At the MS1 level, Hf substituting for Cu in L12 AuCu3 (Pm-3m) (1 in 24) shows a N(E) within ~0.4 eV of EF of 0.319 states/eV per atom.
At the r²SCAN level, Rb2In2As2O (0 1 0) (C2/m) (d_slab = 6.4 Å) shows a theoretical lowest direct bandgap of 1.006 eV.
At the PET-MAD-S 1.6 (machine-learned potential) level, a neutral Se-on-Te antisite defect in Cu2HgSnSe2Te2 (Fmm2) (32-atom simulation cell, with respect to the elemental phases) shows an E_f of -0.27 eV.
According to r²SCAN, a neutral Sn self-interstitial in La8Sn5P (I-4) (supercell of 28 atoms) has a N(E) within ~0.4 eV of EF of 0.713 states/eV per atom.
At the PBEsol level, TiNb10 (0 0 1) (C2/m) (d_slab = 18.5 Å) shows a γ_surf of 2.65 J m-2.
According to HISS, the (100) surface of Ag3Sn (Imm2) (9.4 Å film) has an E_vac − EF of 4.30 eV.
At the DD-r2SCANH level, O-site H (5-fold site) in palmierite-type Ba3V2O8 (1 out of 16) shows a theoretical largest energy gap near the Fermi level of 4.286 eV, a theoretical highest occupied to lowest unoccupied eigenvalue gap of 4.286 eV, a total spin magnetic moment of the cell of 1 Bohr magnetons and a highest spin moment of any atom of 0.732 Bohr magnetons. When undoped Ba3V2O8 (R-3m) is measured, the band gap is 3.8 eV (powder, diffuse reflectance).
At the PET-OMat-S (machine-learned potential) level, DyCuAl (P-62m) shows a volume of 19.0 Å^3/atom.